Computed values

[r2SCAN0] tetragonal KN₃ (remark: of the electrons alone, at long wavelengths): refractive index = 1.55, birefringence = 0.217 [observed: size of the birefringence 0.14 (at 589 nm, approximate value)]
[HSE06+D3] rock-salt EuSe in Fm-3m (remark: of the electrons alone, at long wavelengths): refractive index = 2.60, birefringence = 0.000 [observed: refractive index 2.43 (at the 4f-5d absorption edge)]
[HSEsol] ZnTe (remark: of the electrons alone, at long wavelengths): refractive index = 2.73, birefringence = 0.000 [observed: refractive index 2.719 (at 2000 nm, 293 K, recommended fit to published measurements)]
[PBE+D3] rock-salt RbBr in Fm-3m (remark: of the electrons alone, at long wavelengths): refractive index = 1.59, birefringence = 0.000 [observed: refractive index 1.553 (powder, at 589 nm, grain immersion in white light)]
[revPBE+D3] rock-salt NaBr in Fm-3m (remark: of the electrons alone, at long wavelengths): refractive index = 1.69, birefringence = 0.000 [observed: refractive index 1.641 (at 589 nm, 298 K)]
[r2SCAN+D3] α-BiNbO₄ (remark: of the electrons alone, at long wavelengths): refractive index = 2.37, birefringence = 0.0901
[r2SCANh] BaTi₅O₁₁ in P2₁/c (remark: of the electrons alone, at long wavelengths): refractive index = 2.25, birefringence = 0.0667
[revPBE] Ca₃Al₂Si₃O₁₂ in Ia3̄d (remark: of the electrons alone, at long wavelengths): refractive index = 1.79, birefringence = 0.000 [observed: refractive index 1.73 (grossular garnet, single crystal, at 589 nm)]
[PBE0] lithiophilite (LiMnPO₄) (remark: of the electrons alone, at long wavelengths): refractive index = 1.67, birefringence = 0.0144 [observed: refractive index 1.669 (lithiophilite, at 589 nm, least principal value), size of the birefringence 0.01 (lithiophilite, single crystal, at 589 nm)]
[PBE0] BIBO (BiB₃O₆) (remark: of the electrons alone, at long wavelengths): refractive index = 1.75, birefringence = 0.155 [observed: refractive index 1.8111 (at 589 nm, middle principal value)]
[B3LYP] Sr₂YTaO₆ in P2₁/c (remark: of the electrons alone, at long wavelengths): refractive index = 1.96, birefringence = 0.00901
[PBEsol] Ca2AlNbO6 in P21/c (remark: of the electrons alone, at long wavelengths): refractive index = 2.15, birefringence = 0.0202
[r²SCAN] chalcopyrite CdGeP2 in I-42d (remark: of the electrons alone, at long wavelengths): refractive index = 3.29, birefringence = 0.0247 [observed: refractive index 3.15 (chalcopyrite, at 10600 nm), size of the birefringence 0.0135 (at 2100 nm, optically positive, prism)]
[LDA] rock-salt NaI (remark: of the electrons alone, at long wavelengths): refractive index = 1.90, birefringence = 0.000 [observed: refractive index 1.775 (undoped)]
[r2SCAN with spin-orbit coupling] chalcopyrite ZnSnAs₂, on the r2SCAN+rVV10 structure (remark: by independent particles and with the shift to HSE06's gap, at long wavelengths): refractive index = 3.54, birefringence = 0.0302
[r2SCAN+D3] niter (KNO₃) (remark: of the electrons alone, at long wavelengths): refractive index = 1.45, birefringence = 0.165 [observed: refractive index 1.44 (orthorhombic nitre, at 589 nm, mean refractive index), size of the birefringence 0.172 (niter, single crystal, at 589 nm)]
[PBEsol] orthorhombic GeS in Pnma (remark: of the electrons alone, at long wavelengths): refractive index = 4.04, birefringence = 0.207 [observed: refractive index 3.267 (at 589 nm)]
[r2SCAN+rVV10 with independent particles and G0W0's gap, at 589 nm] rock-salt BaS in Fm3̄m, on the r2SCAN+rVV10 structure: refractive index = 2.08, birefringence = 0.000 [observed: refractive index 2.155 (at 589 nm)]
[r2SCAN with independent particles and HSE06's gap, at 589 nm] perovskite KMgF₃, on the r2SCAN structure: refractive index = 1.42, birefringence = 0.000 [observed: refractive index 1.404 (at 632.8 nm)]
[BLYP] NaBrO₃ in P2₁3 (remark: of the electrons alone, at long wavelengths): refractive index = 1.64, birefringence = 0.000 [observed: refractive index 1.617 (single crystal, at 589 nm, 298 K)]
[RPBE] NaCl (remark: of the electrons alone, at long wavelengths): refractive index = 1.54, birefringence = 0.000 [observed: refractive index 1.54 (approximate)]
[r²SCAN] SmScO₃ in Pnma (remark: of the electrons alone, at long wavelengths): refractive index = 2.11, birefringence = 0.0572 [observed: SmScO3 (Pnma): refractive index 2.07 (film, ellipsometry at 400 nm)]
[r2SCAN0] double perovskite Ca₂InNbO₆ (remark: of the electrons alone, at long wavelengths): refractive index = 1.98, birefringence = 0.0198
[PBE0] chalcopyrite ZnSnP₂ in I4̄2d (remark: of the electrons alone, at long wavelengths): refractive index = 3.06, birefringence = 0.0138
[PBEsol] 6H-perovskite Ba₃MgSb₂O₉ (remark: of the electrons alone, at long wavelengths): refractive index = 2.01, birefringence = 0.0338
[HSE06] α-SnSe (remark: of the electrons alone, at long wavelengths): refractive index = 3.67, birefringence = 0.225 [observed: refractive index 3.8 (at 589 nm)]
[PBEsol] hübnerite (MnWO₄) (remark: of the electrons alone, at long wavelengths): refractive index = 3.12, birefringence = 0.514 [observed: refractive index 2.22 (huebnerite, at 589 nm), size of the birefringence 0.13 (hübnerite, single crystal, at 589 nm)]
[B3LYP] Ba₉SrTi₁₀O₃₀ in P4 (remark: of the electrons alone, at long wavelengths): refractive index = 2.17, birefringence = 0.152
[HSE06] ceria (CeO₂) in Fm3̄m (remark: of the electrons alone, at long wavelengths): refractive index = 2.39, birefringence = 0.000 [observed: refractive index 2.4]
[HSE06+D3] CaV₂O₆ in C2/m (remark: of the electrons alone, at long wavelengths): refractive index = 1.89, birefringence = 0.160
[PBE] DyFeO3 in Pnma (remark: of the electrons alone, at long wavelengths): refractive index = 3.41, birefringence = 0.213 [observed: size of the birefringence 0.034 (orthorhombic perovskite, at 633 nm)]
[r²SCAN] TlCl in Pm-3m, on the r2SCAN+rVV10 structure (remark: of the electrons alone, at long wavelengths): refractive index = 2.26, birefringence = 0.000 [observed: refractive index 2.247 (at 589 nm, 298 K)]